Computed values

According to SCAN+rVV10, manganese aluminum in Pm3̄m ((111) biaxial strain, ε = -1%) has a V/N of 13 Å³ per atom.

At the HSE06 level, In₄B₂P₃As₃ in P3m1 (at a pressure of 4 GPa) shows a V/N of 21 Å³ per atom.

According to r2SCAN, mercury(II) molybdate in C2/c (uniaxial [100] strain of +2.4%) has a V/N of 14 Å³ per atom. Measurements on unstrained HgMoO4 (C2/c) find a volume of 13.58 Å³/atom (diffraction).

According to PBEsol, Cd₃SnS₄ (cadmium tin sulfide) in I4̄2m has a V/N of 27 Å³ per atom.